Crystal & Space group & observed & Method & Remark & Result \\
\hline
Cr$_2$Sr$_7$H$_2$O$_9$ & Immm, orthorhombic & - & r²SCAN+U+rVV10 & - & largest site-resolved magnetic moment 2.16 μ_B; volume magnetization μ$_{0M}$ 0.00 T; energy of the lowest non-ferromagnetic order relative to the ferromagnetic state -147 meV per magnetic atom \\
Ca2MnWO6 & R3 & Ca2MnWO6 (P21/c): ordered moment 4.91 μB (for Mn, 1.9 K, neutron powder diffraction) & r²SCAN+U & - & largest site-resolved magnetic moment 4.13 μ_B; volume magnetization μ$_{0M}$ 0.00 T; energy of the lowest non-ferromagnetic order relative to the ferromagnetic state -6 meV per magnetic atom \\
Rb2FeCl4 & Fmmm & - & r²SCAN+U+rVV10 & - & largest site-resolved magnetic moment 3.59 μ_B; volume magnetization μ$_{0M}$ 0.00 T; energy of the lowest non-ferromagnetic order relative to the ferromagnetic state -49 meV per magnetic atom \\
ZnMn$_2$LiN & P4/mmm, tetragonal & - & r2SCAN & - & largest site-resolved magnetic moment 3.12 μ_B; volume magnetization μ$_{0M}$ 0.00 T; abs(P(E$_F$)) 0.0 %; energy of the lowest non-ferromagnetic order relative to the ferromagnetic state -126 meV per magnetic atom \\
CrRb$_2$Br$_4$ & P4/mmm, tetragonal & - & r²SCAN+rVV10 & - & largest site-resolved magnetic moment 3.48 μ_B; volume magnetization μ$_{0M}$ 0.00 T; energy of the lowest non-ferromagnetic order relative to the ferromagnetic state -17 meV per magnetic atom \\
VO$_2$(M1) & P2$_1$/c, monoclinic & - & r²SCAN+U & the magnetic order is undecided & largest site-resolved magnetic moment 0.82 μ_B; volume magnetization μ$_{0M}$ 0.39 T; energy of the lowest non-ferromagnetic order relative to the ferromagnetic state 0.4 meV per magnetic atom \\
1T-CrTe$_2$ & - & saturation moment per atom 0.7 μB (magnetisation) & PBE & - & largest site-resolved magnetic moment 2.69 μ_B; volume magnetization μ$_{0M}$ 0.36 T; abs(P(E$_F$)) 45 %; energy of the lowest non-ferromagnetic order relative to the ferromagnetic state 17 meV per magnetic atom \\
SrRh2Cu3 & Cmmm & - & r2SCAN & - & largest site-resolved magnetic moment 0.39 μ_B; volume magnetization μ$_{0M}$ 0.00 T; abs(P(E$_F$)) 0.0 %; energy of the lowest non-ferromagnetic order relative to the ferromagnetic state -5.6 meV per magnetic atom \\
CsRu$_2$O$_6$H & Cc, monoclinic & - & r2SCAN & - & largest site-resolved magnetic moment 1.21 μ_B; volume magnetization μ$_{0M}$ 0.00 T \\
Mn$_2$ZnO$_4$ & Fddd, orthorhombic & - & r2SCAN & - & largest site-resolved magnetic moment 3.23 μ_B; volume magnetization μ$_{0M}$ 0.00 T \\
Fe$_6$Ta$_7$ & R$\bar{3}$m, rhombohedral & - & PBE & - & largest site-resolved magnetic moment 1.44 μ_B; volume magnetization μ$_{0M}$ 0.00 T; abs(P(E$_F$)) 0.0 %; energy of the lowest non-ferromagnetic order relative to the ferromagnetic state -4 meV per magnetic atom \\
Ni$_3$NaCs$_4$O$_8$ & Amm2, orthorhombic & - & r2SCAN & - & largest site-resolved magnetic moment 0.93 μ_B; volume magnetization μ$_{0M}$ 0.00 T \\
Ni$_6$Co$_{11}$Lu$_2$ & R$\bar{3}$m, rhombohedral & - & r2SCAN & - & largest site-resolved magnetic moment 1.92 μ_B; volume magnetization μ$_{0M}$ 1.09 T; abs(P(E$_F$)) 50 %; energy of the lowest non-ferromagnetic order relative to the ferromagnetic state 91 meV per magnetic atom \\
MnPr$_2$BaS$_5$ & I4/mcm, tetragonal & - & r2SCAN & 4f moments left out & largest site-resolved magnetic moment 3.99 μ_B; volume magnetization μ$_{0M}$ 0.00 T; energy of the lowest non-ferromagnetic order relative to the ferromagnetic state -30 meV per magnetic atom \\
cryolite-type CrNa$_3$F$_6$ & - & - & PBE & - & largest site-resolved magnetic moment 2.37 μ_B; volume magnetization μ$_{0M}$ 0.27 T; energy of the lowest non-ferromagnetic order relative to the ferromagnetic state 0.0 meV per magnetic atom \\
BaCr2Sb2 & I4/mmm & - & r²SCAN+rVV10 & - & largest site-resolved magnetic moment 3.59 μ_B; volume magnetization μ$_{0M}$ 0.00 T; abs(P(E$_F$)) 0.0 %; energy of the lowest non-ferromagnetic order relative to the ferromagnetic state -48 meV per magnetic atom \\
Ba2CaReO6 & Fm-3m & - & PBE & - & largest site-resolved magnetic moment 0.25 μ_B; volume magnetization μ$_{0M}$ 0.00 T; abs(P(E$_F$)) 0.0 %; energy of the lowest non-ferromagnetic order relative to the ferromagnetic state -1 meV per magnetic atom \\
Cr$_2$PdO$_4$ & P$\bar{1}$, triclinic & - & r2SCAN & - & largest site-resolved magnetic moment 2.34 μ_B; volume magnetization μ$_{0M}$ 0.00 T; energy of the lowest non-ferromagnetic order relative to the ferromagnetic state -48.3 meV per magnetic atom \\
CrKO$_2$ & P6$_3$/mmc, hexagonal & - & r²SCAN+U & - & largest site-resolved magnetic moment 2.47 μ_B; volume magnetization μ$_{0M}$ 0.00 T; energy of the lowest non-ferromagnetic order relative to the ferromagnetic state -3 meV per magnetic atom \\
GdScCu4 & Pmma & - & PBE & - & largest site-resolved magnetic moment 6.99 μ_B; volume magnetization μ$_{0M}$ 0.00 T; abs(P(E$_F$)) 0.0 %; energy of the lowest non-ferromagnetic order relative to the ferromagnetic state -5 meV per magnetic atom \\
InCoSr$_6$Si & Immm, orthorhombic & - & r2SCAN & - & largest site-resolved magnetic moment 1.83 μ_B; volume magnetization μ$_{0M}$ 0.10 T; abs(P(E$_F$)) 52 %; energy of the lowest non-ferromagnetic order relative to the ferromagnetic state 116 meV per magnetic atom \\
ThMn12-type Fe$_{12}$Y & - & - & r2SCAN & - & largest site-resolved magnetic moment 2.88 μ_B; volume magnetization μ$_{0M}$ 2.07 T; abs(P(E$_F$)) 57 %; energy of the lowest non-ferromagnetic order relative to the ferromagnetic state 192 meV per magnetic atom \\
SnScLi & P6$_3$/mmc, hexagonal & - & r2SCAN & - & largest site-resolved magnetic moment 0.10 μ_B; volume magnetization μ$_{0M}$ 0.02 T; abs(P(E$_F$)) 13 %; energy of the lowest non-ferromagnetic order relative to the ferromagnetic state 1.3 meV per magnetic atom \\
GaMnCrC & R3m, rhombohedral & - & PBE & - & largest site-resolved magnetic moment 1.76 μ_B; abs(P(E$_F$)) 90 %; energy of the lowest non-ferromagnetic order relative to the ferromagnetic state 12 meV per magnetic atom \\